Computed values

Compound, Symmetry, Case, Functional, Remark, Result, measured
Pb2Zn2STe3, Pm, -, r²SCAN, -, calculated smallest direct gap 0.862 eV, -
MgZnS2, P3m1, -, PET-MAD-S 1.6 (machine-learned potential), -, volume 21 Å³ per atom, -
LaVO4, I4_1/a, -, MACE-MPA-0 (machine-learned potential), -, lowest optical phonon at the zone centre (negative if imaginary) 98.80 cm⁻¹, -
ScInAl2N4, P-4m2, -2.4% biaxial strain in the (100) plane, LDA (VWN), -, calculated band gap 1.9 eV, -
Ti2W3, R-3m, -, SG4, without LO-TO splitting, highest zone-center phonon frequency 278 cm⁻¹, -
KSbS2, P-3m1, -, HSE06, -, volume 26 Å³ per atom, -
Zn3CuO4, Pm-3m, -, rVV10, -, density of states within about 0.4 eV of the Fermi level 0.199 states/eV per atom; shear modulus (Hill average) 55.36 GPa; Young's modulus (Hill average) 149.6 GPa; highest zone-centre vibration of the computed cell 429.8 cm⁻¹; Poisson's ratio (Hill average) 0.351; longitudinal speed of sound in a polycrystal 6.035 km/s, -
LiAg, R-3m, -, r2SCAN+D3(BJ)-ATM+SOC, -, calculated band gap 0.0 eV, -
BaGa4Si3, P4/mmm, in the BaGa4Al3 lattice, r²SCAN, -, resistivity from phonons at 300 K (in the basal plane) 27.26 μΩ cm; resistivity from phonons at 300 K (along c) 68.55 μΩ cm; electron-phonon coupling constant λ 0.942; electrons' mean free path at 300 K 4.729 nm, -
Sn2PtS4Se2, C2/m, +1% isotropic strain within the (100) plane, r2SCAN+D3(BJ), without LO-TO splitting, highest zone-center phonon frequency 326 cm⁻¹, -
Ru2Al3, I4/mmm, [100] axis strained uniaxially by -2%, r2SCAN+rVV10+SOC, -, "density of states within about 0.2 eV of the Fermi level 0.257 states/eV per atom; energy relative to the unstrained cell 4.861 meV/atom; uniaxial stress, positive in tension -6.041 GPa", -
BaCu2SiS3Se, P1, -, AK13, -, hole mass (harmonic mean over directions) 1.225 m_e, -
Ba3Zn2Sb4, C2/m, -, r²SCAN, -, lattice constant a 17.91 Å; lattice constant b 4.789 Å; lattice constant c 7.705 Å; density 5.631 g/cm³; mean distance to the nearest neighbour 3.013 Å; β of the conventional cell 113.2 °, -
ilmenite-type MgGeO3, R-3, -, LDA (VWN), -, calculated smallest direct gap 4.185 eV, "MgGeO3 (Pbca): optical gap = 5.68 eV (polycrystal, 295 K, diffuse reflectance)"
In3GaAl2N6, P3m1, -, evGW@r2SCAN, -, calculated smallest direct gap 1.727 eV, -
Mg2ZnO3, Cc, -2.4% isotropic strain within the (001) plane, r²SCAN, -, longest distance from Zn to its first shell of neighbours 1.973 Å; strain normal to the (001) plane 1.602 %, -
Mn2C, I4/mcm, -, PBEsol, without LO-TO splitting, highest zone-center phonon frequency 507 cm⁻¹, -
Ta3Mg, P4/mmm, -, PET-OMAD-S (machine-learned potential), -, lowest optical phonon at the zone centre (negative if imaginary) 108.4 cm⁻¹, -
monoclinic ZrO2, P21/c, at 5 GPa, PBEsol, without LO-TO splitting, highest zone-center phonon frequency 743 cm⁻¹, "ZrO2 (monoclinic, P21/c) at ambient pressure: highest zone-centre phonon = 757 cm⁻¹ (highest Raman-active mode, Raman spectroscopy)"
Ti2Ge5C7, R3m, +2.4% isotropic strain within the (0001) plane, r²SCAN, -, volume 13 Å³ per atom, -
Ba2SrSb2, P-3m1, -, vdW-DF2, -, calculated band gap 0.5 eV, -
SrPbTi2O6, Pmm2, -, PET-OMat-S (machine-learned potential), doubtful: it relaxed to a cell whose proportions differ from the given one's by over 8%, bulk modulus 61 GPa, -
YScAl4, F-43m, -, PBEsol, without LO-TO splitting, highest zone-center phonon frequency 432 cm⁻¹, -
orthorhombic GeS, -, -, rVV10, -, lowest optical phonon at the zone centre (negative if imaginary) 40.70 cm⁻¹, -